First-principles data

crystal	space group	case	method	remark	calculated band gap [eV]	measured
fergusonite lutetium niobate	#15	-1% uniaxial deformation along [010]	DFT-HSE06	-	5.30	-
ordered CdSe<sub>0.125</sub>Te<sub>0.875</sub>	#42	-	CAM-B3LYP	-	3.78	-
Ti<sub>2</sub>Ir<sub>2</sub>Co<sub>2</sub>ZnAl	#115	-	DFT-HSE06	doubtful	0.00	-
strontium silver antimonide (SrAgSb)	#187	-	WC	-	0.00	-
AlGa3AsSb3	P3m1	+2% biaxial strain in the (0001) plane, other dimensions held	DFT-r2SCAN	-	0.00	-
barium orthovanadate (Ba<sub>3</sub>V<sub>2</sub>O<sub>8</sub>)	#166	-0.5% uniaxial deformation along [1-100]	DFT (LDA)	-	3.64	unstrained Ba3V2O8 (R-3m): optical gap 3.57 eV (powder, diffuse reflectance edge)
CdAl<sub>4</sub>Sb<sub>4</sub>S	#160	-	mTASK	-	1.99	-
ordered HgS<sub>0.125</sub>Se<sub>0.875</sub>	#156	-	PBE0	doubtful: the k-mesh, or the interpolation on it, may be too coarse	0.37	-
Hg3Al2Se6	R3	-	PBEsol0	-	1.98	-
MgCdSe2	P3m1	on the lattice of MgZnSe2	PBE0@PBE	-	3.28	-
GaBPAs	#25	-	LDA (VWN)	doubtful: the gap is so narrow that the bands may be crossed or inverted	0.04	-
RbLa2TlSe4	P-6m2	-	DFT-HSE06	-	2.70	-
HfTiS3Se	Cm	+5.4% shear strain between [001] and [010]	GW (G0W0 from HSE06)	-	1.07	-
ordered Hf<sub>0.5</sub>Ti<sub>0.5</sub>Tl<sub>2</sub>Al<sub>3</sub>	#25	-	DFT-HSE06	-	0.00	-
Y<sub>3</sub>O<sub>4</sub>Br	#123	-	BLYP	-	1.90	-
Al<sub>5</sub>N<sub>3</sub>PAs	#44	-	DFT-PBEsol	-	0.00	-
β-O	R-3m	-	HSE06+D3(BJ)	-	4.67	-
TaWCo<sub>4</sub> intermetallic	#164	-	DFT-HSE06	-	0.00	-
lead zirconium nitride (PbZrN<sub>2</sub>)	#122	using the BaZrN<sub>2</sub> cell parameters	r2SCANh	-	1.55	-
Ca<sub>2</sub>Ir<sub>3</sub>Sn intermetallic	#166	-	vdW-DF-cx	-	0.00	-
manganese germanide (Mn<sub>7</sub>Ge)	#225	-	DFT-HSE06	-	0.00	-
RuCo6Ag3	P3m1	+3.6% uniaxial strain along [1-100]	DFT-HSE06	-	0.00	-
yttrium scandium aluminum nitride (YSc<sub>2</sub>AlN<sub>4</sub>)	#8	-	DFT-HSE06	-	1.45	-
W2MoSe6	P-6m2	at 1.5 GPa	r2SCAN+D3(BJ)	-	1.01	-